Computed values

Crystal	Space group	Case	Theory	Remark	Calculated Eg [eV]	expt.
cubic ReSTe	F-43m, no. 216	-	HSEsol	-	0.49	-
hexagonal Kr	P63/mmc, no. 194	-	r2SCAN+D3(BJ)	-	8.05	Kr (Fm-3m): band gap = 11.59 eV
CaTiPb2O6	P4mm	-	HSE06	-	1.68	-
orthorhombic BaMn2NP	Cmcm, no. 63	P = 10 GPa	HSE06	not the ground state	0.00	-
Ta4ReSe10	Cm	-	HSE06+D3(BJ)	-	0.00	-
tetragonal MoPd3Si2	P4/mmm, no. 123	-	PBEsol+SOC	-	0.00	-
rhombohedral P2STe2	R-3m, no. 166	-	rev-vdW-DF2	-	0.43	-
rock salt SZn	Fm-3m, no. 225	-0.8% (001) biaxial strain	GGA-PBEsol	-	0.00	unstrained SZn (β, zincblende, F-43m): band gap = 3.84 eV